First-principles data

1. Cs3TaO8 [I-42m], +3% biaxial strain parallel to (110): r2SCAN meta-GGA a-axis length 7.463 Å, unit cell dimension c 8.538 Å, ρ_calc 4.950 g cm⁻³, mean distance to the closest neighbouring atom 1.928 Å, distance from tantalum to the closest atom in its first coordination shell 2.010 Å, first-shell Ta bond distance (max.) 2.071 Å [measured: unstrained Cs3TaO8 (I-42m): a = 7.394 Å (powder X-ray diffraction)]
2. TaMoS2Se2 [P3m1], at 6 gigapascals: PBE+D3(BJ) a-axis length 3.230 Å, unit cell dimension c 11.75 Å, ρ_calc 7.802 g cm⁻³, mean distance to the closest neighbouring atom 2.453 Å, distance from sulfur to the closest atom in its first coordination shell 2.395 Å, first-shell S bond distance (max.) 2.428 Å
3. W2MoReTe8 [Pm], -1.6% axial strain in the [100] direction: PBE+D3(BJ) a-axis length 6.194 Å, lattice constant b 3.462 Å, unit cell dimension c 13.69 Å, ρ_calc 9.476 g cm⁻³, mean distance to the closest neighbouring atom 2.717 Å, distance from tungsten to the closest atom in its first coordination shell 2.713 Å
4. PrFe3Ni7 [R-3c]: DFT (PBE) a-axis length 7.259 Å, unit cell dimension c 19.74 Å
5. SnPtS2Se2 [Pm]: PBE+D3(BJ) a-axis length 6.415 Å, lattice constant b 3.709 Å, unit cell dimension c 10.81 Å, ρ_calc 6.919 g cm⁻³, mean distance to the closest neighbouring atom 2.540 Å, β (conventional cell) 90.04 degrees
6. In3Sb3SeTe8 [Cm], +0.8% biaxial strain in the (001) plane: PBE+D3(BJ) a-axis length 21.99 Å, lattice constant b 4.295 Å, unit cell dimension c 10.95 Å, ρ_calc 6.577 g cm⁻³, mean distance to the closest neighbouring atom 2.937 Å, distance from selenium to the closest atom in its first coordination shell 2.725 Å
7. LaIr3Si2 [P6/mmm], -2% biaxial strain parallel to (0001): DFT (PBE) a-axis length 5.544 Å, unit cell dimension c 3.744 Å, ρ_calc 12.86 g cm⁻³, mean distance to the closest neighbouring atom 2.586 Å, distance from lanthanum to the closest atom in its first coordination shell 3.201 Å, first-shell La bond distance (max.) 3.744 Å
8. MgZn5O6 [Cm], -2% axial strain in the [100] direction: DFT (PBEsol) a-axis length 11.59 Å, lattice constant b 3.271 Å, unit cell dimension c 7.704 Å, ρ_calc 5.251 g cm⁻³, mean distance to the closest neighbouring atom 1.967 Å, distance from zinc to the closest atom in its first coordination shell 1.966 Å
9. hexagonal Rb3Sb [P63/mmc], +2.4% biaxial strain in the (0001) plane: DFT (PBEsol) a-axis length 6.440 Å, unit cell dimension c 11.06 Å, ρ_calc 3.163 g cm⁻³, mean distance to the closest neighbouring atom 3.674 Å, distance from antimony to the closest atom in its first coordination shell 3.659 Å, first-shell Sb bond distance (max.) 4.162 Å [measured: unstrained Rb3Sb (Na3As type, P63/mmc): a = 6.28 Å; unstrained Rb3Sb (cubic): density 3.64 g/cm³ (X-ray density)]
10. Pb4SSeTe2 [Pmm2], -1.6% biaxial strain parallel to (001): DFT (PBE) a-axis length 4.390 Å, lattice constant b 6.295 Å, unit cell dimension c 9.092 Å, ρ_calc 7.898 g cm⁻³, mean distance to the closest neighbouring atom 3.064 Å, distance from sulfur to the closest atom in its first coordination shell 2.936 Å
11. Tl2VI6O18 [P-1]: PBE+U a-axis length 7.719 Å, lattice constant b 7.821 Å, unit cell dimension c 7.822 Å
12. LiCoInF6 [P321]: PBE+U a-axis length 9.093 Å, unit cell dimension c 4.671 Å